Within r²SCAN0, MgZn2S3 (I-4m2) (+1.5% shear strain between [001] and [110]) is found to have a calculated smallest direct gap of 4.625 eV. LiS₈ (No. 2) was studied in optB88-vdW (remark: doubtful: the cells may differ in a second way, such as a distortion that only some of them made, so their differences needn't come from the stated change), where its density of states within about 0.2 eV of the Fermi level equals 0.230 states/eV per atom. Within LDA, Mo₂Si (No. 129) is found to have a calculated band gap of 0.00 eV. Within MACE-MPA-0 (machine-learned potential), Ag2HgGeS2Te2 (C2) is found to have a lowest optical phonon at the zone centre (negative if imaginary) of 23.49 cm⁻¹. CdCo₂O₃ (No. 156) was studied in PBEsol (remark: not the ground state), where its bulk modulus equals 129 GPa. Within PBEsol, Ru₃Al₂Si (No. 65) is found to have a lowest optical phonon at the zone centre (negative if imaginary) of 140.7 cm⁻¹. Within optB88-vdW, AgZnInS₃ (No. 8) is found to have a mean electron effective mass of 0.10 m_e. Within LDA, Sr₂SeH₂ (No. 164) is found to have a calculated band gap of 1.37 eV. NaAg₄Cl₅ (No. 139) was studied in PET-MAD-S 1.6+D3(BJ) (machine-learned potential), where its volume equals 21.1 Å³/atom. Within LDA, B₂S₂Te₉ (No. 5) (remark: doubtful: it includes the strain energy of another functional's geometry) is found to have a formation energy of 0.25 eV/atom. Within SevenNet-0 (machine-learned potential), Co₂Ni₃Ag (No. 123) ((001) biaxial strain, ε∥ = +1.5%, ε⊥ = 0) (remark: without LO-TO splitting) is found to have a highest zone-center phonon frequency of 251 cm-1. C₇Si (No. 160) was studied in r²SCAN+SOC, where its formation energy equals 0.34 eV/atom. Sc₄SeS₃Cl₄ (No. 42) was studied in PET-OMat-S+D3(BJ) (machine-learned potential), where its shear modulus (Hill average) equals 22.06 GPa, its Young's modulus (Hill average) equals 53.55 GPa, its highest zone-centre vibration of the computed cell equals 339.1 cm⁻¹, its energy of mixing from ScSCl and ScSeCl in the Pmmn structure equals 3.489 meV/atom and its Poisson's ratio (Hill average) equals 0.214. Within HSE06, NiPdIn₄ (No. 123) (remark: without LO-TO splitting) is found to have a highest zone-center phonon frequency of 182 cm-1. Ta₃W₂Ti (No. 123) was studied in HSE06, where its density of states within about 0.2 eV of the Fermi level equals 0.855 states/eV per atom. Hg₃NBr₃ (No. 6) was studied in r2SCAN, where its mean electron effective mass equals 0.18 m_e. 3R-molybdenum disulfide (-1% axial strain in the [11̄00] direction) was studied in HSE06+D3, where its mean transverse strain equals 0.226 %. ScIn₂N₃ (No. 164) (biaxially strained by -0.5% in the (0001) plane) was studied in QSGW, where its calculated smallest direct gap equals 2.443 eV. Within PBEsol, SrCaAu2Zn (Imm2) (+2% uniaxial strain along [001]) is found to have a lowest optical phonon at the zone centre (negative if imaginary) of 55.56 cm⁻¹. Within MN15, BaLa₂Se₄ (No. 227) is found to have a calculated band gap of 4.16 eV. Ca₂LaS₃ (No. 164) was studied in PET-OMat-S (machine-learned potential), where its shear modulus (Hill average) equals 39.53 GPa, its Young's modulus (Hill average) equals 97.80 GPa, its elastic constant C11 equals 111.5 GPa, its elastic constant C12 equals 32.34 GPa, its elastic constant C13 equals 42.10 GPa and its elastic constant C33 equals 101.8 GPa. TaMo₆ (No. 166) (biaxially strained by +1% in the (0001) plane) was studied in r2SCAN, where its lattice constant a equals 4.527 Å, its lattice constant c equals 19.03 Å, its density equals 11.16 g/cm³, its mean distance to the nearest neighbour equals 2.696 Å, its shortest distance from Ta to its first shell of neighbours equals 2.744 Å and its longest distance from Ta to its first shell of neighbours equals 2.775 Å. Within GW (G0W0 from PBEsol), delafossite copper gallium oxide (No. 166) (biaxially strained by -0.5% in the (101̄0) plane) is found to have a calculated band gap of 2.19 eV. In experiments on unstrained CuGaO2 (R-3m), the band gap is 2.55 eV (powder, optical absorption). Within r2SCAN, SnGeSi (No. 156) is found to have a volume of 25.7 Å³/atom. ordered Sn₀.₁Si₀.₉ (No. 44) was studied in PBEsol, where its shear modulus (Hill average) equals 54.96 GPa, its Young's modulus (Hill average) equals 135.9 GPa, its Poisson's ratio (Hill average) equals 0.236, its Vickers hardness (empirical estimate) equals 8.299 GPa, its longitudinal speed of sound in a polycrystal equals 7.401 km/s and its transverse speed of sound in a polycrystal equals 4.350 km/s. Within PET-OMAD-S (machine-learned potential), Lu₂SbTe (No. 12) (remark: doubtful: it relaxed to a cell whose proportions differ from the given one's by over 8%) is found to have a highest zone-centre vibration of the computed cell of 141.4 cm⁻¹. Within r2SCAN, Mg₄YSc₃Ir₂ (No. 38) (biaxially strained by -0.75% in the (010) plane) (remark: doubtful: two programs disagree under PBEsol) is found to have a lattice constant c of 21.17 Å. Li₆PO₅I (No. 216) was studied in r²SCAN+D3(BJ)-ATM, where its formation energy equals -2.31 eV/atom. Within LDA, HfSSe (P3m1) (on the lattice of MoSSe) is found to have a density of states within about 0.4 eV of the Fermi level of 0.457 states/eV per atom. Within PBEsol, Be₆Te₅O (No. 157) is found to have a hole mass (harmonic mean over directions) of 0.353 m_e, a shear modulus (Hill average) of 45.85 GPa, a Young's modulus (Hill average) of 113.4 GPa, a highest zone-centre vibration of the computed cell of 620.7 cm⁻¹, an energy of mixing from BeO and BeTe in the P63mc structure of 178.9 meV/atom and a Poisson's ratio (Hill average) of 0.237. InScTi₂Ag₂ (No. 107) was studied in PBEsol, where its volume equals 18.1 Å³/atom. Within r2SCAN, ordered BeSiP₁.₅As₀.₅ (No. 5) is found to have a mean electron effective mass of 0.35 m_e.